Simulation summary

Ge2SiO6 (Ibam, #72) by QSGW -> calculated band gap 9.27 eV
ZrSnS3 (zirconium tin sulfide) (Pnma, #62) by r2SCAN+rVV10 -> calculated band gap 1.13 eV [experimental value: band gap = 1.16 eV (powder, optical measurement)]
Ga24OsB7N32 (P1, #1) by HSE06 -> calculated band gap 2.13 eV
Ba23Sr8PdO32 (barium strontium palladium oxide) (P4/mmm, #123) by r2SCAN0 -> calculated band gap 3.48 eV